{"formula": "Ti2Si3C5", "sg": "P3m1", "case": "-0.5% axial strain in the [0001] direction", "xc": "r2SCAN", "remark": "doubtful: it includes the strain energy of another functional's geometry", "elastic strain energy [meV atom⁻¹]": 0.697}
{"formula": "MgZnSe2", "sg": "P3m1", "xc": "PBEsol", "remark": "without LO-TO splitting", "highest phonon wavenumber at q = 0 (without LO–TO splitting) [1/cm]": 331}
{"formula": "Co8GeSi3", "sg": "Pm", "xc": "PBEsol", "average distance from the Co site to its 13 nearest neighbors [Å]": 2.505}
{"formula": "AuCl", "case": "2D form", "xc": "PBE", "remark": "doubtful", "conduction band minimum below the vacuum level [eV]": 3.6}
{"formula": "Ba2AlTaO6", "sg": "P4/mmm", "xc": "PBEsol", "theoretical band-gap energy [eV]": 0.9}
{"formula": "HfTaVN3", "sg": "P3m1", "xc": "PBE", "near-Fermi-level density of states (DOS, window half-width ≈ 0.2 eV) [states/eV per atom]": 0.601}
{"formula": "ZnGeN2", "sg": "P3m1", "case": "under biaxial strain of +1.6% in the (10-10) plane", "xc": "revPBE+D3(BJ)", "mean in-plane stress σ∥ (positive = tensile) [GPa]": 4.603}
{"formula": "Pt4SeS7", "case": "2D form, +2% in-plane biaxial strain", "xc": "r2SCAN", "remark": "doubtful", "E_vac − E_VBM [eV]": 6.6}
{"formula": "fluorite-type AuAl2", "case": "-0.5% axial strain in the [111] direction", "xc": "PET-OMAD-S (machine-learned potential)", "cell volume per atom [Å³ per atom]": 18, "experiment": "unstrained AuAl2 (Fm-3m): volume = 18.00 Å³/atom (diffraction)"}
{"formula": "Ca6SiGeN2", "sg": "Fm-3m", "xc": "MACE-MPA-0 (machine-learned potential)", "ΔHf [eV per atom]": -0.7}
{"formula": "cubic double perovskite Ba2FeMoO6", "case": "external pressure of 4.5 GPa", "xc": "PBE", "near-Fermi-level density of states (DOS, window half-width ≈ 0.2 eV) [states/eV per atom]": 0.203, "spin polarisation in the vicinity of the Fermi level [%]": -100, "maximum spin magnetic moment on a single atom [μB]": 3.707, "experiment": "Ba2FeMoO6 (Fm-3m): ordered moment = 4.1 μB (for Fe, give or take 0.1, at 10 K, by neutron diffraction, on a powder)"}
{"formula": "BaAl2", "sg": "Fd-3m", "xc": "PBEsol", "near-Fermi-level density of states (DOS, window half-width ≈ 0.2 eV) [states/eV per atom]": 0.564, "G_Hill [GPa]": 33.70, "aggregate Young's modulus Y (VRH) [GPa]": 81.51, "elastic constant C11 [GPa]": 90.48, "elastic constant C12 [GPa]": 24.91, "elastic constant C44 [GPa]": 34.32}
{"formula": "ScHf2Nb", "sg": "Pmm2", "case": "-0.75% biaxial strain in the (001) plane", "xc": "rSCAN", "near-Fermi-level density of states (DOS, window half-width ≈ 0.2 eV) [states/eV per atom]": 0.813, "average band velocity magnitude at EF [10⁵ m/s]": 3.247}
{"formula": "SnGeO4", "sg": "I-4m2", "case": "+2.4% axial strain in the [001] direction", "xc": "rigid-ion Morse (force field)", "elastic strain energy [meV atom⁻¹]": 3.416, "applied uniaxial stress (σ > 0 for tension) [GPa]": 3.814}
{"formula": "Ba3HfSn2O9", "sg": "P4/mmm", "case": "on the lattice of Sr3HfSn2O9", "xc": "HSE06@PBE", "theoretical band-gap energy [eV]": 3.8}
{"formula": "Rb5Fe2VO6", "sg": "I-42d", "xc": "PBE+U", "ΔHf [eV per atom]": -1.7}